Computed values

Within r2SCAN+D3(BJ)-ATM, BaAuO₂ (C2/m) is found to have a cell volume per atom of 23.0 Å^3/atom.
Within MACE-MPA-0 (machine-learned potential), CoPtNi₂GeSi (P4mm) is found to have a cell volume per atom of 12.6 Å^3/atom.
CuAgMnSnSe₄ (I4̄) was studied in PET-OMat-S (machine-learned potential), where its cell volume per atom equals 25.8 Å^3/atom.
Within r2SCAN, FrAu2CuSe2 (C2/m) (+1% uniaxial strain along [010]) is found to have a cell volume per atom of 32.4 Å^3/atom.
Within HSE12s, Hf₂GeN (P6₃/mmc) is found to have a cell volume per atom of 15.2 Å^3/atom.
SrZn2O3 (Immm) was studied in MACE-MPA-0 (machine-learned potential), where its cell volume per atom equals 12.9 Å^3/atom.
Fr2PI5 (I4mm) was studied in HSE06, where its cell volume per atom equals 51.3 Å^3/atom.
Within PBEsol, In₃AlAs₄ (P3m1) is found to have a cell volume per atom of 26.8 Å^3/atom.
Within PBEsol, Sc₂S (P6₃mc) is found to have a cell volume per atom of 20.0 Å^3/atom.
Within PBEsol, BaBO3 (P1) (at 1.5 GPa) (remark: doubtful: two programs disagree under PBEsol) is found to have a cell volume per atom of 14.9 Å^3/atom.
Within LDA, TiRuNi2 (P4/mmm) is found to have a cell volume per atom of 11.8 Å^3/atom.
Within PET-OMAD-S (machine-learned potential), IrCo₂Si₃ (P4/mmm) is found to have a cell volume per atom of 11.3 Å^3/atom.
Mn₂Sn (P4/nmm) was studied in MS-B86bl (remark: doubtful), where its cell volume per atom equals 17.3 Å^3/atom. When Mn2Sn (P63/mmc) is measured, the volume is 15.23 Å³/atom (diffraction).
ZnAl2O4 spinel (Fd-3m) (-0.5% biaxial strain in the (001) plane) was studied in PBEsol, where its cell volume per atom equals 9.4 Å^3/atom. When unstrained ZnAl2O4 (Fd-3m) is measured, the volume is 9.44 Å³/atom (diffraction).
Within AM05, Li2IrIn (F-43m) is found to have a cell volume per atom of 15.0 Å^3/atom. In the lab, Li2IrIn (Fm-3m) shows a volume of 17.01 Å³/atom (diffraction).
Within PBEsol, Zr₂Al₃ (Fdd2) is found to have a cell volume per atom of 18.3 Å^3/atom.
Within PBEsol, NaZnIrH₆ (F4̄3m) is found to have a cell volume per atom of 8.2 Å^3/atom.
wurtzite SiGe (P6₃mc) was studied in GFN1-xTB (tight binding), where its cell volume per atom equals 23.2 Å^3/atom.
Within MACE-MPA-0 (machine-learned potential), HfZrSn₂Te₈ (I4̄m2) is found to have a cell volume per atom of 35.6 Å^3/atom.
Within PBE0, SiC (C2/m) (-3.6% uniaxial deformation along [100]) is found to have a cell volume per atom of 10.4 Å^3/atom. When unstrained SiC (R3m) is measured, the volume is 10.35 Å³/atom (diffraction).
Within r2SCAN, Ruddlesden–Popper Sr₃Ti₂O₇ (I4/mmm) (-0.8% (001) biaxial strain) is found to have a cell volume per atom of 12.8 Å^3/atom. As measured, unstrained Sr3Ti2O7 (I4/mmm) has a volume of 12.92 Å³/atom (diffraction).
Within r2SCAN, Sr2AsCl (R-3m) (+1% biaxial strain in the (0001) plane) is found to have a cell volume per atom of 31.6 Å^3/atom.
Within optPBE-vdW, TiN (Pm-3m) is found to have a cell volume per atom of 11.8 Å^3/atom. Measurements on TiN (Fm-3m) find a volume of 9.51 Å³/atom (diffraction).
In₃AlP₃Bi (Cm) was studied in HISS, where its cell volume per atom equals 26.3 Å^3/atom.
Within LDA, HfTiN2S (I4mm) (+0.5% biaxial strain in the (001) plane) is found to have a cell volume per atom of 17.7 Å^3/atom.
Within WC, Pb₂AlNbO₆ (Fm3̄m) is found to have a cell volume per atom of 12.0 Å^3/atom.
TiAgZnSn (P4mm) was studied in HSE06, where its cell volume per atom equals 18.1 Å^3/atom.
Ga₂AlP₃ (P3m1) was studied in r2SCAN, where its cell volume per atom equals 20.3 Å^3/atom.
YScInN₃ (P3m1) (-0.75% (101̄0) biaxial strain) was studied in PBEsol, where its cell volume per atom equals 12.5 Å^3/atom.
cassiterite (SnO₂) was studied in r2SCAN, where its cell volume per atom equals 12.1 Å^3/atom. When it is measured, the volume is 11.92 Å³/atom (diffraction).
FeAuF6 (R-3) was studied in HSE06, where its cell volume per atom equals 14.6 Å^3/atom.
Ca₃PbGa₄O₁₀ (P1) was studied in PBEsol, where its cell volume per atom equals 12.4 Å^3/atom.